Calculated properties

Compound & Symmetry & System & Method & Remark & Result & observed \\
\hline
NbW3Se8 & P-6m2 & neutral W vacancy (site 2 of 2), 36-atom cell & r2SCAN+rVV10 & - & mean outward shift of the defect site's first shell of neighbours 0.031 Å; largest shift of a host atom 0.058 Å & - \\
Cd2SeTe & P3m1, No. 156 & - & HSE06@PBE & - & calculated smallest direct gap 0.862 eV & - \\
zinc-blende GaSb & F-43m & - & PBEsol & - & volume 29 Å³ per atom & - \\
NaCl-type TlI & - & (001) slab, 14.2 Å slab & PBE & - & calculated band gap 2.5 eV & bulk TlI (Cmcm): band gap = 2.8 eV \\
CdZnSiS4 & Imma, No. 74 & - & PBE & - & transverse speed of sound in a polycrystal 2.512 km/s; elastic Debye temperature 310.1 K & - \\
Ge5SiAsP5 & Cm, No. 8 & nanosheet, 2-layer & HSE06@PBE & doubtful & electron affinity 4.0 eV & - \\
Hf2GeSiO8 & I-4 & - & PBEsol & - & elastic constant C44 83.68 GPa; highest zone-centre vibration of the computed cell 850.3 cm⁻¹; Poisson's ratio (Hill average) 0.315; longitudinal speed of sound in a polycrystal 6.850 km/s; transverse speed of sound in a polycrystal 3.560 km/s; elastic Debye temperature 552.3 K & - \\
Pb2ZrTiO6 & Amm2, No. 38 & (010) slab, 12.0 Å slab & PBEsol & - & surface energy 0.8 J/m² & - \\
ZrO2 & P42/nmc, No. 137 & (101) slab, 5.9 Å slab & LDA & doubtful: it includes the strain energy of another functional's geometry & surface energy 1.5 J/m² & ZrO2 (tetragonal, P42/nmc): mean surface energy = 0.9 J/m² (nanostructure, surface enthalpy, nanocrystalline samples, area from XRD crystallite size, oxide melt solution calorimetry) \\
Li2ZrTeO6 & R3, No. 146 & neutral Te vacancy, vs. pure elements, 40 atoms/cell & MACE-MPA-0 (machine-learned potential) & - & formation energy 13.4 eV & - \\
In4GaSb5 & R3m & neutral Sb vacancy (site 2 of 5), 30-atom cell & PBEsol & - & density of states within about 0.4 eV of the Fermi level 0.233 states/eV per atom & - \\
Lu2Si2O7 & C2/m & (110) surface, 5.3 Å film & PBE & - & calculated smallest direct gap 3.647 eV & bulk Lu2Si2O7 (C2/m): optical gap = 7.15 eV (10 K, exciton peak in synchrotron VUV luminescence excitation) \\